Calculated properties

With optB86b-vdW, we obtain for GeS in R3m a total magnetic moment per atom of 0.00 μB per atom.
Calculations on ordered TiSiSe₀.₈S₀.₂ in P4/n with r2SCAN yield a shear modulus of elasticity of 54 GPa and a modulus of elasticity of 129 GPa.
With r2SCAN, we obtain for BaHfN₂ in P4/nmm a total magnetic moment per atom of 0.00 μB per atom.
With r2SCAN, we obtain for BiPtTe in P213 an E_f of -0.36 eV/atom.
Calculations on AlTe in R3̄m with vdW-DF-cx yield a mean atomic volume of 30.9 Å3/atom.
Calculations on the (010) face of ordered Cs₀.₅K₀.₅Se in Pmc2₁ with band alignment in G0W0 (on r2SCAN's bands) yield a G0W0 ionization potential of 3.68 eV and an electron affinity χ of the lowest-energy surface from G_0W_0 of 0.62 eV.
Calculations on BaSc₃Ru₂Ge in P4/nmm with r2SCAN yield a specific surface energy of the easiest face in its most favourable termination of 0.24 J/m² and an electron work function for the energetically most favorable surface orientation and termination of 1.76 eV.
Calculations on TlErZnS₃ in R3̄m with r2SCAN+rVV10 yield a calculated density of 6.34 g/cc and a signed distance to the hull of all other phases (positive above) of 39 meV/atom.
Calculations on BaSiC₃ in R3̄m with r2SCAN yield a mean atomic volume of 16.3 Å3/atom.
With r2SCAN+rVV10, we obtain for KTlInAlTe₄ in P4/nbm a bulk modulus of 25 GPa.
Calculations on Hf₆Pb₄B₃ in R3̄m with r2SCAN yield a shear modulus of elasticity of 67 GPa and a modulus of elasticity of 166 GPa.
Calculations on RbLiO in Pnma with HSE06 yield a calculated Eg of 3.28 eV.
With r2SCAN, we obtain for L21 Pd₂TiIn a shear modulus of elasticity of 32 GPa and a modulus of elasticity of 90 GPa.
With r2SCAN, we obtain for the (121) face of ZrWMo in Imma an E_vac − EF of 3.92 eV.
Calculations on La₂Y₆₈Hf₃Mo₁₁O₁₄₄ in P1 with r2SCAN yield a total magnetic moment per atom of 0.00 μB per atom.
With r2SCAN+rVV10, we obtain for BiMg2O3(OH)3 in Cm an E_f of -1.71 eV/atom.
With r2SCAN+rVV10, we obtain for ordered Rb₀.₅K₀.₅Ca₂Cl₅ in C2/m a calculated density of 1.92 g/cc and a cohesive energy of the solid of 4.12 eV/atom.
With r2SCAN, we obtain for Cd₃SiO₅ in P4₂/mcm a calculated density of 6.34 g/cc, a signed distance to the hull of all other phases (positive above) of 108 meV/atom and a cohesive energy of the solid of 4.24 eV/atom.
With r2SCAN, we obtain for the (112̄2) face of ZrGa₂ in P6₃/mmc an E_surf of 1.42 J/m².
Calculations on RuTe2 in Pa-3 (start: HSE06) with GW (G0W0@HSE06) yield a calculated Eg of 0.54 eV. In experiments on it, the band gap is 0.39 eV (single crystal, optical absorption).
Calculations on SnSe in R3m with r2SCAN+rVV10 yield a shear modulus of elasticity of 24 GPa and a modulus of elasticity of 59 GPa. As measured, SnSe (Pnma) has a shear modulus of 9.7 GPa (ultrasonic pulse echo). As measured, SnSe (α, Pnma) has a Young's modulus of 39 GPa.
With HSE06, we obtain for CsCuTe in P213 a calculated direct band gap of 2.44 eV.
Calculations on Mg₁₅BAsS₁₅ in R3m with r2SCANh yield a mean atomic volume of 22.0 Å3/atom.
Calculations on the (110) surface of CsCl-type LiPd in Pm-3m with r2SCAN yield an E_vac − EF of 3.89 eV.
With r2SCAN, we obtain for Si₅O₄N₄ in Pmc2₁ a mean atomic volume of 12.0 Å3/atom.
With r2SCAN, we obtain for TlScSiSeS₃ in P2₁ a bulk modulus of 31 GPa.
With r2SCAN, we obtain for the (110) face of MnCo₃B₂ in Fmm2 (slab: large) a ΔE_H₂O* (r2SCAN) of -0.77 eV, a ΔE_NH₃* (r2SCAN) of -1.05 eV and an E_ads(H₂O) − E_ads(NH₃) (r2SCAN) of 0.28 eV.
Calculations on the (021) surface of LaPtGa2 in Cmcm with r2SCAN yield an E_vac − EF of 3.28 eV.
With r2SCAN+rVV10, we obtain for HfSnN₂ in R3m a calculated density of 8.75 g/cc, a signed distance to the hull of all other phases (positive above) of 300 meV/atom and a cohesive energy of the solid of 5.78 eV/atom.
Calculations on the (202̄1) face of ThTc₃B₂ in P6/mmm with r2SCAN yield an E_surf of 2.16 J/m².
With RPBE, we obtain for the (0001) face of TmNb₃MoS₈ in P6₃/mmc a DFT (RPBE) adsorption energy for O* of 0.29 eV, a CO adsorption energy using the revised PBE functional of Hammer, Hansen and Nørskov of -0.72 eV and a ΔE_O* − ΔE_CO* from RPBE of 1.01 eV.
Calculations on In in I4/mmm with r2SCAN yield an E_f of 0.00 eV/atom.